Computed values

DD-r2SCANH with spin-orbit coupling run on Ag₂CdSiTeSe₃ in Cm, #8 finished: computed bandgap = 1.39 eV
r2SCANh run on InAl₁₅C₈S₈ in C2, #5 finished: computed bandgap = 2.60 eV
r2SCAN+rVV10 run on Nd2ZnSb4 in P-4m2 (remark: 4f levels left out) finished: computed bandgap = 0.00 eV
r2SCAN run on MoGe₆₃ in P-43m, #215 finished: computed bandgap = 0.58 eV
HSE06 run on Ca7MgNb8F48 in P-1 finished: computed bandgap = 2.28 eV
r2SCANh run on HoZn16Hf7O32 in C2/m (remark: 4f levels left out) finished: computed bandgap = 0.00 eV
HSE06 run on orthorhombic perovskite TbRhO₃ (remark: 4f levels left out) finished: computed bandgap = 2.58 eV
HSE06 run on Ba₂Ta₂O₇ in Cmcm, #63 finished: computed bandgap = 4.39 eV
GW (G0W0@r2SCAN) run on SiS₂ (silicon disulfide) in P6₃mc, #186 finished: computed bandgap = 2.52 eV
r2SCANh run on Ga₁₅AlN₁₆ in Im-3m, #229 finished: computed bandgap = 2.04 eV
HSE06 run on Sc₃IrO₇ in C222₁, #20 finished: computed bandgap = 1.61 eV
r2SCAN run on NdCoC₂ in Cc, #9 (remark: 4f levels left out) finished: computed bandgap = 0.00 eV
HSE06 run on Ba₂P₂S₆ (barium hexathiohypodiphosphate) in P2₁/c, #14 finished: computed bandgap = 4.26 eV; vs experimental value: band gap = 4.3 eV (powder, 295 K, UV-vis diffuse reflectance)
r2SCAN+U run on NaCuZr₂F₁₁ in P-1, #2 finished: computed bandgap = 3.29 eV
HSE06 run on In3GaBi4 in I-42m finished: computed bandgap = 0.00 eV
HSE06 run on RaSr3Ti4O12 in Im-3m finished: computed bandgap = 3.31 eV
r2SCAN run on Ag₃SF in R3, #146 finished: computed bandgap = 0.73 eV
r2SCAN+rVV10 run on Hf₂Bi in I4/mmm, #139 finished: computed bandgap = 0.00 eV
HSE06 run on ZnIn₂SnP₄ in I-42m, #121 finished: computed bandgap = 1.49 eV
HSE06 with spin-orbit coupling run on Rb₂TeCl₄ in I4/mmm, #139 finished: computed bandgap = 3.09 eV
r2SCAN+U run on BiW7(P2O7)8 in P-1 finished: computed bandgap = 1.42 eV
HSE06 run on CaGeF₆ in Fm-3m, #225 finished: computed bandgap = 8.82 eV
HSE06 run on Sr₂Ru₃O₁₀ in C2/m, #12 finished: computed bandgap = 1.41 eV
HSE06 run on HoOsGeH in P4/nmm (remark: 4f levels left out) finished: computed bandgap = 0.00 eV
B3LYP run on Zn₁₆Ga₈PO₁₆N₇ in Pm, #6 finished: computed bandgap = 2.38 eV
r2SCAN run on Ba₅Ga₅Sn in P-6m2, #187 finished: computed bandgap = 0.00 eV
B3LYP run on Pb₇CrZr₈O₂₄ in P1, #1 finished: computed bandgap = 3.57 eV
HSE06 run on Cu₈Ti₁₅NbO₄₀ in P1, #1 finished: computed bandgap = 1.38 eV
HSE06 run on rock-salt SrSe in Fm-3m finished: computed bandgap = 3.10 eV; vs experimental value: band gap = 3.81 eV (NaCl type, single crystal, 2 K, indirect, X conduction band to Γ valence band)
HSE06 run on Cs₂GaF₅ in P4/mmm, #123 finished: computed bandgap = 7.78 eV
HSE06 run on paramontroseite VO2 in Pnma finished: computed bandgap = 2.38 eV; vs experimental value: VO2 (P21/c): band gap = 0.6 eV (298 K)
GW (G0W0@r2SCAN) run on NaGe₂N₃ in Cmc2₁, #36, start: r²SCAN finished: computed bandgap = 4.45 eV